Calculated properties

AuGaAlSb3 in No. 44; DFT (PBEsol); volume: 28.7 Å³/atom
CdSb2 in Pna21; DFT (PBE) (remark: without LO-TO splitting); top optical phonon: 174 cm-1
rutile MgF2, under biaxial strain of -0.8% in the (001) plane; HSE06@PBE; theoretical band gap: 9.15 eV; vs lab value: unstrained MgF2 (P42/mnm): band gap = 12.2 eV
SiGe in P3m1, +1.6% biaxial strain in the (0001) plane, other dimensions held; LAK; theoretical smallest direct gap: 0.828 eV
Co2AgCu in P-6m2; DFT (PBE); resistivity times mean free path, ρλ (mean over directions): 7.628 10⁻¹⁶ Ω m²; resistivity times mean free path, ρλ (in the basal plane): 6.229 10⁻¹⁶ Ω m²; resistivity times mean free path, ρλ (along c): 13.85 10⁻¹⁶ Ω m²
Y2O3 in No. 11, +1.5% biaxial (010) strain at constant perpendicular cell length; r2SCAN meta-GGA; mean distance to the nearest neighbour: 2.268 Å; shortest distance from O to its first shell of neighbours: 2.219 Å; longest distance from O to its first shell of neighbours: 2.759 Å
CrOCl, nanosheet, isotropic in-plane strain of +2.4%; LDA (VWN); net moment: 1.00 μB/atom
calcite-type NiCO3; PBE+U (remark: not the ground state); theoretical band gap: 3.22 eV
Sb2S3 in No. 166; optB88-vdW; bulk modulus: 42 GPa; vs lab value: Sb2S3 (Pnma): bulk modulus = 27.2 GPa (300 K, synchrotron powder XRD)
PdPt2NiSi4 in No. 6, under an applied pressure of 4 GPa; r2SCAN meta-GGA; density of states within about 0.2 eV of the Fermi level: 0.252 states/eV per atom
PtFeNi6 in No. 225, under biaxial strain of +1.5% in the (001) plane; EAM (force field); volume: 11.2 Å³/atom
WMoS2Se2 in No. 187; SevenNet-l3i5+D3(BJ) (machine-learned potential); elastic constant C44: 7.72 GPa
vacancy-ordered double perovskite Rb2SnBr6 in No. 225, +1% biaxial (110) strain at constant perpendicular cell length; DFT (PBE); mean electronic relative permittivity: 3.200; long-wavelength refractive index (mean over directions): 1.789
Pt4CuAl10 in No. 139; DFT (PBE); volume: 17.3 Å³/atom
GaNbO4 in No. 65, under biaxial strain of +1.5% in the (001) plane; DFT (PBE) (remark: without LO-TO splitting); top optical phonon: 742 cm-1
MoCrO3F2 in No. 11; PBE+U; largest spin moment on one atom: 3.730 μB